First-principles data

SevenNet-0 (machine-learned potential) gives Pt2Ni2GeSi3 [Pm] (-1.6% biaxial strain in the (001) plane) a V/N of 14.0 Å³/atom.
PET-OMat-S (machine-learned potential) gives HfNiSi4Ti2 [Pm, #6] a V/N of 14.9 Å³/atom.
Experimentally, unstrained CuInO2 (R-3m) has a volume of 13.60 Å³/atom (diffraction). DFT-LDA predicts that 2H delafossite CuInO2 (-1.2% biaxial strain in the (0001) plane) has a V/N of 13.0 Å³/atom.
r2SCAN+rVV10 gives RuCo2PtSi8 [Pmmm] a V/N of 13.8 Å³/atom.
Experiment gives MnO4S (Cmcm) a volume of 12.09 Å³/atom (diffraction). MACE-MPA-0 (machine-learned potential) predicts that alpha-MnO4S has a V/N of 12.9 Å³/atom.
r²SCAN predicts that CuGa [P4/mmm, #123] has a V/N of 13.5 Å³/atom.
DFT-LDA predicts that B3GaN2P2 [Imm2, #44] has a V/N of 13.8 Å³/atom.
MACE-MPA-0 (machine-learned potential) gives ReRu [R-3m, #166] a V/N of 14.5 Å³/atom.
GGA-PBEsol predicts that Bi2FeMnO6 [R3, #146] has a V/N of 11.7 Å³/atom.
r2SCAN+D3(BJ) predicts that As2GaIn [P3m1, #156] has a V/N of 25.2 Å³/atom.
GGA-PBEsol gives Ge7SnS4Se4 [Cmmm] a V/N of 20.9 Å³/atom.
GGA-PBE predicts that Ga2Ni3Sb2 [C2/m, #12] (+3% uniaxial strain along [100]) has a V/N of 17.5 Å³/atom.